HSE06 run on In2Si2O7 [C2/m], Ti_In defect, 1 out of 8 finished: calculated widest gap near the Fermi level = 2.784 eV, calculated gap between filled and empty levels = 2.158 eV, net spin moment of the cell = 1 μB, largest spin moment on one atom = 0.789 μB
HSEsol run on magnesium aluminum selenide (Mg3Al2Se6) [R3], Al_i^{0} defect, supercell size: 33 atoms (remark: doubtful: a missing or small moment may come from starting with too little spin, or none) finished: calculated widest gap near the Fermi level = 1.411 eV, calculated gap between filled and empty levels = 0.000 eV, net spin moment of the cell = 0.000 μB, largest spin moment on one atom = 0.000 μB
HSE06 run on indium aluminum phosphide (In5Al2P7) [P1], Ge_In defect (site 2 of 5), 1 out of 10 finished: calculated widest gap near the Fermi level = 1.589 eV, calculated gap between filled and empty levels = 0.000 eV
GW (G₀W₀@r2SCAN) run on w-AlN finished: calculated widest gap near the Fermi level = 6.062 eV, calculated gap between filled and empty levels = 6.062 eV; vs observed: band gap = 6.28 eV
HSE06 run on potassium titanium arsenide (K2TiAs2) [Ibam] finished: calculated widest gap near the Fermi level = 0.947 eV, calculated gap between filled and empty levels = 0.947 eV
HSE06+D3(BJ) run on Hf3TiS2Se6 [C2/m], neutral Se-on-S antisite, 36-atom cell finished: calculated widest gap near the Fermi level = 0.789 eV, calculated gap between filled and empty levels = 0.789 eV
HSE06 run on sodium niobium oxide (NaNb3O8) [Ibam], Ti_Nb defect (8-fold site), 1 out of 6 finished: calculated widest gap near the Fermi level = 3.096 eV, calculated gap between filled and empty levels = 0.000 eV, net spin moment of the cell = 1 μB, largest spin moment on one atom = 0.108 μB
RS-DDH run on Cu2SiO3 [Cmc21], Al_Si defect, 1 out of 6 finished: calculated widest gap near the Fermi level = 2.482 eV, calculated gap between filled and empty levels = 0.491 eV, net spin moment of the cell = 1 μB, largest spin moment on one atom = 0.233 μB
TASK run on calcium magnesium oxide (Ca3MgO4) [Pmmm], Zn_Mg defect, 1 out of 4 finished: calculated widest gap near the Fermi level = 5.498 eV, calculated gap between filled and empty levels = 5.498 eV
r2SCAN+rVV10 run on alpha-BiFeO3, Ta_Bi defect, 1 out of 8 finished: calculated widest gap near the Fermi level = 1.496 eV, calculated gap between filled and empty levels = 0.000 eV
HSE06 run on SrTiO3 [Imma] finished: calculated widest gap near the Fermi level = 3.382 eV, calculated gap between filled and empty levels = 3.382 eV; vs observed: SrTiO3 (cubic perovskite, Pm-3m): band gap = 3.2 eV
HSE06 run on beta-TeO3 finished: calculated widest gap near the Fermi level = 2.865 eV, calculated gap between filled and empty levels = 2.865 eV; vs observed: band gap = 3.25 eV (VF3-type rhombohedral (phase I, beta-TeO3), powder)
HSE06 run on NaTaOCl4, V_Na^{0} defect in a sheet, supercell size: 28 atoms finished: calculated widest gap near the Fermi level = 3.816 eV, calculated gap between filled and empty levels = 0.000 eV, net spin moment of the cell = 1 μB, largest spin moment on one atom = 0.073 μB
HSE06 run on Al2SiTe [I-42d], Ga_Al defect, 1 out of 16 finished: calculated widest gap near the Fermi level = 1.585 eV, calculated gap between filled and empty levels = 1.585 eV
HSE06 run on cesium rubidium gold phosphide (CsRbAuP) [Amm2], Au_Cs^{0} defect, supercell size: 32 atoms finished: calculated widest gap near the Fermi level = 1.405 eV, calculated gap between filled and empty levels = 1.405 eV
HSE06+D3(BJ) run on TeBr4 [P-1] finished: calculated widest gap near the Fermi level = 2.696 eV, calculated gap between filled and empty levels = 2.696 eV
HSE06 run on In3Al5PAs7 [Cm], Al_As^{0} defect (site 7 of 7), supercell size: 48 atoms (remark: doubtful: the moment doesn't fit the electron count, so bands are partly filled on this k-mesh) finished: calculated widest gap near the Fermi level = 0.604 eV, calculated gap between filled and empty levels = 0.000 eV, net spin moment of the cell = 1 μB, largest spin moment on one atom = 0.080 μB
HSE06 run on cadmium mercury zinc telluride (CdHg2ZnTe4) [P-42m], Ag_Zn defect, 1 out of 4 finished: calculated widest gap near the Fermi level = 0.726 eV, calculated gap between filled and empty levels = 0.000 eV
HSE06 run on HgZn3SeTe3 [R3m] finished: calculated widest gap near the Fermi level = 0.474 eV, calculated gap between filled and empty levels = 0.474 eV
TPSSh run on CuSiO3 [Pmma], Al_Si defect, doped with 25% aluminum (remark: not the ground state) finished: calculated widest gap near the Fermi level = 1.597 eV, calculated gap between filled and empty levels = 0.000 eV, net spin moment of the cell = 3 μB, largest spin moment on one atom = 0.571 μB; vs observed: undoped CuSiO3 (dehydrated dioptase, R-3): band gap = 3.52 eV (powder, 300 K, UV-VIS reflectance)
r2SCAN0 run on indium gallium aluminum arsenide (In4GaAl2As7) [Cm] finished: calculated widest gap near the Fermi level = 2.067 eV, calculated gap between filled and empty levels = 2.067 eV
HSE06 run on stannite Cu2ZnGeS4 [I-42m], Si_Ge defect, 1 out of 5 finished: calculated widest gap near the Fermi level = 1.826 eV, calculated gap between filled and empty levels = 1.826 eV; vs observed: undoped Cu2ZnGeS4 (stannite, I-42m): band gap = 2.25 eV (300 K, direct)
ωB97X run on YSc2AlN4 [R-3m] finished: calculated widest gap near the Fermi level = 5.699 eV, calculated gap between filled and empty levels = 5.699 eV
HSE06 run on lanthanum zinc platinum oxide (La2ZnPtO6) [C2/m], Al_Zn defect, 1 out of 4 finished: calculated widest gap near the Fermi level = 1.862 eV, calculated gap between filled and empty levels = 0.018 eV, net spin moment of the cell = 1 μB, largest spin moment on one atom = 0.310 μB